Calculated properties

zirconium osmium antimonide (Zr₅OsSb₃) (space group No. 193) by DFT-r2SCAN → magnetic moment per atom 0.00 μ_B/atom
EuGe2-type CaSi₂ by DFT-r2SCAN → magnetic moment per atom 0.00 μ_B/atom
KCuZnSe2 (space group I-4m2) by DFT-PBE → magnetic moment per atom 0.00 μ_B/atom
potassium platinum phosphide (KPtP) (space group No. 198) by DFT-r2SCAN → magnetic moment per atom 0.00 μ_B/atom
nickel titanium oxide (Ni₂TiO₄) (space group No. 65) by r2SCAN+U → magnetic moment per atom 0.00 μ_B/atom
cesium rubidium neptunium oxide (Cs₂RbNpO₅) (space group No. 123) by DFT-r2SCAN → magnetic moment per atom 0.00 μ_B/atom
ordered Mg₀.₈Cd₀.₂S (space group No. 12) by DFT-PBE → magnetic moment per atom 0.00 μ_B/atom
strontium copper sulfide (SrCu₂S₂) (space group No. 69) by DFT-r2SCAN → magnetic moment per atom 0.00 μ_B/atom
manganese niobium sulfide (MnNb₂S₄) (space group No. 58) by r2SCAN+rVV10 → magnetic moment per atom 0.00 μ_B/atom
Fe₃Ir intermetallic (space group No. 194) by DFT-PBE → magnetic moment per atom 0.00 μ_B/atom
manganese iron silicide (MnFe₄Si₃) (space group No. 229) by DFT-r2SCAN → magnetic moment per atom 0.38 μ_B/atom; vs measured: MnFe4Si3 (alloy, P63/mcm): saturation moment per atom = 0.9523 μB (20 K, vibrating-sample magnetometry)
Pt₂CuZn intermetallic (space group No. 123) by DFT-r2SCAN → magnetic moment per atom 0.00 μ_B/atom
magnesium palladium oxide (Mg₂PdO₄) (space group No. 74) by DFT-PBE → magnetic moment per atom 0.00 μ_B/atom
K₂AgAsSe₄ (space group No. 121) by r2SCAN+rVV10 → magnetic moment per atom 0.00 μ_B/atom
KSn intermetallic (space group No. 15) by DFT-r2SCAN → magnetic moment per atom 0.00 μ_B/atom
thallium osmium oxide (TlOsO₃) (space group No. 148) by vdW-DF-cx → magnetic moment per atom 0.00 μ_B/atom
Lu10Mn12CuC18 (space group I-43m) by DFT-r2SCAN (remark: the magnetic order is undecided) → magnetic moment per atom 0.02 μ_B/atom
calcium magnesium manganese phosphide (Ca₂MgMn₆P₆) (space group No. 148) by r2SCAN+rVV10 → magnetic moment per atom 0.00 μ_B/atom
cesium copper sulfide (Cs₄Cu₄S₅) (space group No. 65) by DFT-r2SCAN → magnetic moment per atom 0.00 μ_B/atom
thallium iron telluride (TlFe₄Te₅) (space group No. 12) by DFT-r2SCAN → magnetic moment per atom 0.00 μ_B/atom
K2TaCl6 (space group I4/mmm) by r2SCAN+rVV10 → magnetic moment per atom 0.00 μ_B/atom
TaFeRu2 (space group Fm-3m) by DFT-PBE → magnetic moment per atom 1.15 μ_B/atom
iron chromium fluoride (FeCrF₆) (space group No. 14) by DFT-HSE06 → magnetic moment per atom 0.00 μ_B/atom
C15 LaRh₂ (space group No. 227) by DFT-r2SCAN → magnetic moment per atom 0.00 μ_B/atom